First-principles data

[WC] SrAl₂C₂ (P-3m1), biaxially strained by +0.8% in the (0001) plane: calculated band gap = 0.38 eV
[PBEsol] MnCoZn4 (P4/mmm), -3% uniaxial strain along [100]: density of states within about 0.2 eV of the Fermi level = 0.604 states/eV per atom, spin polarisation near the Fermi level = -40.09 %, largest spin moment on one atom = 2.640 μB, energy relative to the unstrained cell = 3.358 meV/atom, uniaxial stress, positive in tension = -2.736 GPa
[AK13] BaMnSO (P2₁/m), biaxially strained by -1% in the (010) plane: net magnetic moment = 0.00 μB/atom
[PET-MAD-S 1.6+D3(BJ) (machine-learned potential)] YLuAt₆ (Amm2): bulk modulus = 12 GPa
[r2SCAN+SOC] Ca₂RuGaN (P4/mmm): density of states within about 0.2 eV of the Fermi level = 0.282 states/eV per atom
[PBEsol] LaAgSn (P63mc) (remark: without LO-TO splitting): highest zone-center phonon frequency = 158 cm-1
[PET-OMAD-S (machine-learned potential)] hexagonal CdTe, under 2 GPa pressure: volume = 32.8 Å³/atom; vs experiment: CdTe (F-43m) at ambient pressure: volume 34.01 Å³/atom (diffraction)
[HSE06] CaIrRhO₆ (P312) (remark: doubtful; without LO-TO splitting): highest zone-center phonon frequency = 810 cm-1
[r2SCAN+D3(BJ)-ATM] CsCl3 (R-3m): volume = 31.5 Å³/atom
[LDA] YHBr₂ (P6₃/mmc), biaxially strained by -2.4% in the (0001) plane: energy relative to the unstrained cell = 10.49 meV/atom, mean in-plane stress, positive in tension = -3.507 GPa
[r2SCAN+SOC] InGa2 (I4/mmm): formation energy = 0.12 eV/atom
[r²SCAN] CdZn₄Se₃Te₂ (Imm2): mean electron effective mass = 0.11 m_e
[HSE06] Ba₂CaMoO₆ (C2/m) (remark: without LO-TO splitting): highest zone-center phonon frequency = 820 cm-1; vs experiment: Ba2CaMoO6 (Fm-3m): highest zone-centre phonon 802 cm⁻¹ (powder, Raman)
[PBEsol] ZrMoNbN3 (P3m1): lowest optical phonon at the zone centre (negative if imaginary) = 123.7 cm⁻¹
[r²SCAN] MoAs (P-6m2): phonon-limited resistivity at 300 K = 14.4 μΩ cm
[PET-OMAD-S (machine-learned potential)] VSi (P2₁3): highest zone-centre vibration of the computed cell = 456.1 cm⁻¹
[BEEF-vdW] CaTl2SnSe4 (I-42m): lowest optical phonon at the zone centre (negative if imaginary) = 21.13 cm⁻¹
[r2SCAN+rVV10] Co₃NiF₄Br₄ (Cm): density = 4.740 g/cm³, mean distance to the nearest neighbour = 2.177 Å, lattice constant a = 11.26 Å, lattice constant b = 6.904 Å, lattice constant c = 6.771 Å, β of the conventional cell = 122.9 °
[r²SCAN] La6Sb3Se2S (C2/m), +3% uniaxial strain along [010]: longest distance from La to its first shell of neighbours = 3.260 Å, mean transverse strain = -0.296 %
[LAK] Y₂PtAg (Fm-3m): calculated band gap = 0.00 eV
[PET-OMat-S (machine-learned potential)] Sc₂InAl₂N₅ (C2/m), biaxially strained by +1% in the (001) plane: volume = 10.8 Å³/atom
[PBEsol] Ta₃ZrN₄ (P-6m2), same cell size and shape as Ta₃NbN₄: resistivity from phonons at 300 K (in the basal plane) = 15.80 μΩ cm, resistivity from phonons at 300 K (along c) = 104.6 μΩ cm, electron-phonon coupling constant λ = 0.239, electrons' mean free path at 300 K = 15.47 nm
[PBEsol] Sr₂PbGeO₄ (Pmm2) (remark: doubtful: the cell and its end members may not have kept one structure): energy of mixing from SrGeO2 and SrPbO2 in the Pmmn structure = 0.143 meV/atom
[r²SCAN] K₄H₂ClBr (P2/m), under 4 GPa pressure: calculated smallest direct gap = 4.671 eV